According to DFT-PBEsol, Ca3NbO4 (space group Pm-3m) has a volume of 12.4 Å³ per atom.
At the PBEsol+D3(BJ) level, wurtzite GaAs (space group P63mc) shows a volume of 22.6 Å³ per atom. When GaAs (F-43m) is measured, the volume is 22.59 Å³/atom (diffraction).
At the DFT-PBEsol level, BST50 (BaSrTi2O6) (space group I4mm) (+1% (100) biaxial strain) shows a volume of 12.5 Å³ per atom.
According to SCAN, B1 zirconium mononitride (under 10 GPa) has a volume of 11.6 Å³ per atom. Measurements on ZrN (Fm-3m) at ambient pressure find a volume of 11.99 Å³/atom (diffraction).
According to DFT (LDA), ZrTiN2I2 (space group Pmm2) has a volume of 21.3 Å³ per atom.
At the DFT-PBEsol level, Sr2CdTeO6 (space group C2/m) shows a volume of 13.6 Å³ per atom.
At the Buckingham (force field) level, TiO2 (space group P6222) shows a volume of 21.4 Å³ per atom. In experiments on TiO2 (P42/mnm), the volume is 10.41 Å³/atom (diffraction).
At the DFT (LDA) level, barium cuprate (BaCuO2) (space group Cmcm) shows a volume of 15.7 Å³ per atom.
At the DFT-PBEsol level, LiSbTa2N4 (space group I-4m2) shows a volume of 10.9 Å³ per atom.
At the DFT-PBEsol level, Ca2VN3 (space group C2/c) (under 6 GPa) shows a volume of 13.0 Å³ per atom. In experiments on Ca2VN3 (C2/c) at ambient pressure, the volume is 14.09 Å³/atom (293 K, diffraction).
At the DFT-PBEsol level, Cd3Al2Si3C2 (space group P-6m2) (under 3 GPa) shows a volume of 16.9 Å³ per atom.
According to PET-MAD-S 1.6 (machine-learned potential), NaPb (space group R-3m) has a volume of 28.9 Å³ per atom. Experiment gives NaPb (I41/acd) a volume of 31.04 Å³/atom (diffraction).
According to RPBE, NbMo7 (space group C2/m) has a volume of 16.3 Å³ per atom.
According to r2SCAN+D3(BJ), tritellurium dichloride (Te3Cl2) (space group P21/c) has a volume of 31.0 Å³ per atom. Experimentally, it has a volume of 30.26 Å³/atom (diffraction).
At the SevenNet-l3i5 (machine-learned potential) level, defect chalcopyrite CdGa2Se4 (space group I-4) shows a volume of 27.2 Å³ per atom. Measurements on it find a volume of 25.28 Å³/atom (diffraction).
At the PET-OMAD-S (machine-learned potential) level, NbP (space group P-6m2) (-2.25% biaxial strain in the (10-10) plane) shows a volume of 15.2 Å³ per atom.
At the DFT-PBE level, willemite-II Si3N4 (space group I-43d) (+2% uniaxial strain along [001]) shows a volume of 9.8 Å³ per atom. As measured, unstrained Si3N4 (P63/m) has a volume of 10.39 Å³/atom (200 K, diffraction).
At the LAK level, lithium fluoride (LiF) (under 6 GPa) shows a volume of 7.5 Å³ per atom. Measurements on LiF (Fm-3m) at ambient pressure find a volume of 8.17 Å³/atom (diffraction).
At the DFT-PBEsol level, ZrTi2NbN4 (space group P2/m) shows a volume of 10.2 Å³ per atom.
At the DFT-PBE level, FePtGe2 (space group P21) (-2.4% biaxial strain in the (001) plane) shows a volume of 14.9 Å³ per atom.
At the RPBE level, PbAs2O6 (space group P-31m) shows a volume of 14.0 Å³ per atom.
According to MACE-MPA-0 (machine-learned potential), ordered W0.5Mo0.5 (space group Cmmm) (+2% (001) biaxial strain) has a volume of 16.2 Å³ per atom.
According to DFT (r2SCAN), W3MoGeSi7 (space group Pmm2) has a volume of 13.6 Å³ per atom.
According to PBE+D3(BJ), PtSTe (space group P3m1) (under 0.5 GPa) has a volume of 19.9 Å³ per atom.
At the DFT-PBE level, W7Nb (space group C2/m) shows a volume of 16.3 Å³ per atom.
According to MACE-MPA-0+D3(BJ) (machine-learned potential), ordered CdS0.5Se0.5 (space group P3m1) (+1.5% (11-20) biaxial strain) has a volume of 27.4 Å³ per atom.
According to PET-OMat-S (machine-learned potential), AlBAsSb (space group R3m) has a volume of 20.0 Å³ per atom.
According to PBEsol+D3(BJ), indium(III) phosphide (InP) (+0.5% (001) biaxial strain) has a volume of 25.3 Å³ per atom. Experimentally, unstrained InP (F-43m) has a volume of 25.03 Å³/atom (diffraction).
At the DFT (r2SCAN) level, CoPd3Ge2Si2 (space group Pm) (under 9 GPa) shows a volume of 13.9 Å³ per atom.
According to PET-OMat-S (machine-learned potential), CoNiGeSi (space group Pmm2) (uniaxially strained by +2.4% along [001]) (remark: doubtful: it relaxed to a cell whose proportions differ from the given one's by over 8%) has a volume of 12.4 Å³ per atom.
According to SevenNet-l3i5 (machine-learned potential), Zr5AgSn3 (space group P63/mcm) has a volume of 22.1 Å³ per atom.
According to PET-OMat-S (machine-learned potential), Cd7HgSe8 (space group P3m1) has a volume of 30.0 Å³ per atom.